First-principles data

[MACE-MPA-0+D3(BJ) (machine-learned potential)] CuZnInSe3 (Cm): volume = 24 Å³/atom
[MACE-MPA-0 (machine-learned potential)] SrAg3Al2 (P6/mmm), +1.5% uniaxial strain along [0001]: volume = 22 Å³/atom
[PET-OMat-S (machine-learned potential)] CrRh12Zn3 (P4/mmm): volume = 14 Å³/atom
[PBEsol] Ta3Pd2 (I4/mmm): volume = 16 Å³/atom
[rev-vdW-DF2] Hf4Te5S3 (Cm): volume = 28 Å³/atom
[r²SCAN+D3(BJ)-ATM] BaSr2Sc2O6 (I4/mmm): volume = 16 Å³/atom
[r2SCAN] CoFe3N4 (Amm2): volume = 9 Å³/atom
[SevenNet-l3i5 (machine-learned potential)] Li3SbS4 (I4/mmm), at 3 GPa: volume = 17 Å³/atom
[PBEsol] CrMnSb2O8 (Cmmm): volume = 11 Å³/atom
[r²SCAN+rVV10] GeSe (P63/mmc): volume = 22 Å³/atom; vs experiment: GeSe (Pnma): volume 22.91 Å³/atom (diffraction)
[r²SCAN+D3(BJ)] C22H14N2O2S (C2/c): volume = 10 Å³/atom; vs experiment: volume 10.67 Å³/atom (293 K, diffraction)
[r2SCAN] MnRh2Se4 (C2/m): volume = 20 Å³/atom
[WC] GaAlPAs (P3m1), +1.5% biaxial strain in the (0001) plane: volume = 22 Å³/atom
[PBEsol] In2GaAs3 (P-4m2): volume = 26 Å³/atom
[SevenNet-0 (machine-learned potential)] PtIrNi (P3m1): volume = 14 Å³/atom
[PET-OMat-S (machine-learned potential)] Hf2InC MAX phase: volume = 18 Å³/atom